Computed values

We ran GGA-PBE on monoclinic HfO2 and found that its ΔE_f is -3.46 eV/atom. Experimentally, HfO2 (P21/c) has a formation enthalpy of -1140 kJ/mol (monoclinic, 298 K).
We ran GGA-PBEsol on BeZnTa6Ga2 [Amm2, No. 38] and found that its ⟨d_NN⟩ for Zn is 2.268 Å.
When the (010) surface of Y2GaSn2As [Amm2] (6.6 Å film) is calculated with GGA-PBE, the average nearest-neighbor distance is 3.023 Å, the geometric slab thickness excluding atomic radii is 4.758 Å and the closest atom–atom distance is 2.959 Å.
When the (110) surface of HfZr2N3 [I4/mmm] (6.9 Å film) is calculated with LDA, the density of electronic states g(E) within roughly 0.2 eV on either side of the Fermi level is 0.317 states/eV per atom.
When the (100) surface of Mg2SnSiN4 [I-4] (4.7 Å film) is calculated with GGA-PBEsol, the E_vac − E_CBM is 3.59 eV.
We ran LDA on TiSiO4 [Cmmm, No. 65] and found that its mean atomic volume is 8.9 Å^3/atom.
When the 2H-LiNbS2(11-20) surface (8.4 Å film) is calculated with GGA-PBE, the surface energy σ is 1.49 J m⁻².
When a (0001) film of RhPd2 (about 14 Å thick ({111} on the underlying cubic axes), with Pt for the outermost Pd) is calculated with GGA-PBE, the work function is 5.57 eV.
We ran GGA-PBE on neutral Va_Hf (site 1 of 2) in Hf2GeSiO8 [I-4, No. 82] (24-atom cell) and found that its largest atomic spin magnetic moment is 0.464 μ_B.
When the MnP-type NiGe(100) surface (10.5 Å film) is calculated with GGA-PBEsol (remark: doubtful: it includes the strain energy of another functional's geometry), the surface energy σ is 2.13 J m⁻².
When the (100) surface of Ga2BAsSb2 [Imm2] (7.9 Å film) is calculated with GGA-PBEsol, the ionisation energy is 4.44 eV.
We ran SevenNet-l3i5 (machine-learned potential) on neutral As_S (site 4 of 4) in Cu6Hg3As4S12 [R3, No. 146] (25-atom cell, from the pure elements) and found that its ΔE_f is 0.73 eV.
We ran PBE0+D3(BJ) on N_O (6-fold site) in BaZrO3 [P63/mmc, No. 194] (1 in 18) and found that its calculated electronic gap between occupied and empty levels is 1.984 eV, its total magnetic moment per cell is 1 μ_B and its largest atomic spin magnetic moment is 0.668 μ_B.
We ran GGA-PBEsol on a neutral Mo vacancy in Mo2GaC MAX phase [P63/mmc] (32-atom cell) and found that its density of electronic states g(E) within roughly 0.4 eV on either side of the Fermi level is 0.532 states/eV per atom.
We ran GGA-PBEsol on PtPdSi [C2/m, No. 12] and found that its unit-cell edge length a is 7.061 Å, its length of lattice vector b is 3.929 Å, its c-axis length is 7.100 Å, its density is 12.01 g/cm^3, its average nearest-neighbor distance is 2.449 Å and its β (conventional cell) is 112.2 deg.
When FeOCl [Pmmn, No. 59] is calculated with rVV10 (remark: not the ground state), the mean atomic volume is 16.1 Å^3/atom. Experimentally, FeOCl (Pmmn) has a volume of 16.47 Å³/atom (diffraction).
We ran r²SCAN on a neutral N vacancy (site 4 of 4) in alpha-Si3N4 [P31c] (28-atom cell, Si-rich) (remark: doubtful: it includes the strain energy of another functional's geometry) and found that its ΔE_f is 4.22 eV.
We ran r²SCAN on AlB3N2P2 [Cm, No. 8] and found that its unit-cell edge length a is 11.28 Å, its length of lattice vector b is 3.045 Å, its c-axis length is 5.299 Å, its density is 3.074 g/cm^3, its average nearest-neighbor distance is 1.749 Å and its β (conventional cell) is 117.5 deg.
When the Th2S3-type Ti2O3(001) surface [Pnma, No. 62] (16.4 Å film) is calculated with LDA (remark: doubtful: it includes the strain energy of another functional's geometry), the surface energy σ is 2.33 J m⁻².
When neutral Va_Mo (site 2 of 2) in TiMo3S8 [P-6m2, No. 187] (36-atom cell, from the pure elements) is calculated with LDA (remark: doubtful: it includes the strain energy of another functional's geometry), the ΔE_f is 7.13 eV.
We ran GGA-PBE on the TiVO4(100) surface [I-4m2, No. 119] (7.5 Å film) and found that its work function is 4.56 eV.
We ran HSE on a sheet of HfPt3S3Se5 [Pm] (2 layers) and found that its calculated E_g is 1.21 eV.
We ran PBE+D3(BJ) on neutral Va_Nb in NbS2Cl2 [C2/m, No. 12] (30-atom cell) (remark: doubtful) and found that its total magnetic moment per cell is 1 μ_B.
When Ga5AlP2NAs3 [Pm, No. 6] is calculated with PET-MAD-S 1.6 (machine-learned potential), the mean atomic volume is 19.8 Å^3/atom.